Stillinger-Weber (force field) run on Hg3Zn3S5Se (space group No. 156) finished: single-crystal elastic constant C44 = 24.03 GPa
PBE run on HgZnSe2 (space group No. 156) finished: single-crystal elastic constant C44 = 16.09 GPa, Hill-averaged Poisson ratio = 0.334, longitudinal sound speed in the polycrystalline material = 3.321 km s⁻¹, polycrystalline shear wave velocity = 1.657 km s⁻¹, Debye temperature (elastic) = 184.5 K
SevenNet-0 (machine-learned potential) run on Cu2AlGaSe4 (space group No. 164) finished: single-crystal elastic constant C44 = 7.27 GPa
Stillinger-Weber (force field) run on CdZnSe2 (space group No. 156) finished: single-crystal elastic constant C44 = 24.48 GPa
SevenNet-l3i5 (machine-learned potential) run on GdZnPb (space group P63/mmc) (remark: doubtful: it relaxed to a cell whose proportions differ from the given one's by over 8%) finished: single-crystal elastic constant C44 = 20.09 GPa, Hill-averaged Poisson ratio = 0.383, longitudinal sound speed in the polycrystalline material = 2.705 km s⁻¹, polycrystalline shear wave velocity = 1.178 km s⁻¹, Debye temperature (elastic) = 135.3 K
PET-OMat-S (machine-learned potential) run on V2IrNiSi2 (space group No. 160) finished: single-crystal elastic constant C44 = 14.69 GPa, Hill-averaged Poisson ratio = 0.410, longitudinal sound speed in the polycrystalline material = 5.172 km s⁻¹, polycrystalline shear wave velocity = 2.023 km s⁻¹, Debye temperature (elastic) = 276.3 K
PET-OMAD-S (machine-learned potential) run on Pb2CGe (space group P-4m2) finished: single-crystal elastic constant C44 = 21.70 GPa
SevenNet-l3i5 (machine-learned potential) run on Mg2Pt (space group No. 180) finished: single-crystal elastic constant C44 = 13.70 GPa, Hill-averaged Poisson ratio = 0.380, longitudinal sound speed in the polycrystalline material = 3.841 km s⁻¹, polycrystalline shear wave velocity = 1.689 km s⁻¹, Debye temperature (elastic) = 212.3 K
PET-OMAD-S (machine-learned potential) run on WMoO6 (space group P4/mmm) finished: single-crystal elastic constant C44 = 64.14 GPa, Hill-averaged Poisson ratio = 0.275, longitudinal sound speed in the polycrystalline material = 8.239 km s⁻¹, polycrystalline shear wave velocity = 4.591 km s⁻¹, Debye temperature (elastic) = 636.0 K
PET-OMat-S (machine-learned potential) run on SiSe2 (space group No. 122), on the lattice of GeSe2 finished: single-crystal elastic constant C44 = 16.78 GPa, Hill-averaged Poisson ratio = 0.156, longitudinal sound speed in the polycrystalline material = 2.902 km s⁻¹, polycrystalline shear wave velocity = 1.853 km s⁻¹, Debye temperature (elastic) = 195.2 K
PET-OMat-S (machine-learned potential) run on LaYB8C4 (space group No. 139) finished: single-crystal elastic constant C44 = 61.77 GPa
PET-OMat-S (machine-learned potential) run on MnHg (space group P4/mmm), on the lattice of PdHg finished: single-crystal elastic constant C44 = 47.63 GPa, Hill-averaged Poisson ratio = 0.345, longitudinal sound speed in the polycrystalline material = 3.053 km s⁻¹, polycrystalline shear wave velocity = 1.484 km s⁻¹, Debye temperature (elastic) = 189.1 K
SevenNet-l3i5 (machine-learned potential) run on SnSi5C6 (space group No. 156) finished: single-crystal elastic constant C44 = 99.16 GPa
MACE-MPA-0 (machine-learned potential) run on Cu2ZnHfO4 (space group P-3m1) finished: single-crystal elastic constant C44 = 1.51 GPa
PBEsol run on Al5BAs6 (space group No. 156) finished: single-crystal elastic constant C44 = 32.62 GPa, Hill-averaged Poisson ratio = 0.278, HV (empirical estimate) = 6.010 GPa, longitudinal sound speed in the polycrystalline material = 5.802 km s⁻¹, polycrystalline shear wave velocity = 3.216 km s⁻¹, Debye temperature (elastic) = 384.2 K
MACE-MPA-0 (machine-learned potential) run on BaHfSe2 (space group No. 160) finished: single-crystal elastic constant C44 = 6.81 GPa, Hill-averaged Poisson ratio = 0.462
MACE-MPA-0 (machine-learned potential) run on Hf2SiO (space group No. 166) (remark: doubtful: it relaxed to a cell whose proportions differ from the given one's by over 8%) finished: single-crystal elastic constant C44 = 78.28 GPa, Hill-averaged Poisson ratio = 0.388, longitudinal sound speed in the polycrystalline material = 4.043 km s⁻¹, polycrystalline shear wave velocity = 1.727 km s⁻¹, Debye temperature (elastic) = 234.7 K
PBE run on AuCu3-type YSn3, on the lattice of YIn3 finished: single-crystal elastic constant C44 = 33.50 GPa, Hill-averaged Poisson ratio = 0.364, longitudinal sound speed in the polycrystalline material = 3.658 km s⁻¹, polycrystalline shear wave velocity = 1.690 km s⁻¹, Debye temperature (elastic) = 193.4 K; vs expt.: unstrained YSn3 (Pm-3m): Debye temperature = 210 K (calorimetric)
PET-MAD-S 1.6 (machine-learned potential) run on SrH2 (space group No. 136) finished: single-crystal elastic constant C44 = 21.42 GPa, Hill-averaged Poisson ratio = 0.290
MACE-MPA-0 (machine-learned potential) run on NiAgAl2 (space group No. 166) finished: single-crystal elastic constant C44 = 30.85 GPa, Hill-averaged Poisson ratio = 0.340, longitudinal sound speed in the polycrystalline material = 4.878 km s⁻¹, polycrystalline shear wave velocity = 2.402 km s⁻¹, Debye temperature (elastic) = 328.2 K
SevenNet-l3i5 (machine-learned potential) run on Ta3NbIr4 (space group I4/mmm) finished: single-crystal elastic constant C44 = 84.43 GPa, Hill-averaged Poisson ratio = 0.397, longitudinal sound speed in the polycrystalline material = 4.443 km s⁻¹, polycrystalline shear wave velocity = 1.838 km s⁻¹, Debye temperature (elastic) = 244.8 K
PET-MAD-S 1.6 (machine-learned potential) run on NaSr2SiI (space group No. 99) finished: single-crystal elastic constant C44 = 3.72 GPa, Hill-averaged Poisson ratio = 0.256
GFN1-xTB (tight binding) run on Co3PtSi4 (space group No. 146) finished: single-crystal elastic constant C44 = 57.04 GPa
PBEsol run on In2AsSb (space group No. 115) (remark: doubtful) finished: single-crystal elastic constant C44 = 28.49 GPa, Hill-averaged Poisson ratio = 0.311, HV (empirical estimate) = 3.161 GPa, longitudinal sound speed in the polycrystalline material = 3.679 km s⁻¹, polycrystalline shear wave velocity = 1.926 km s⁻¹, Debye temperature (elastic) = 203.4 K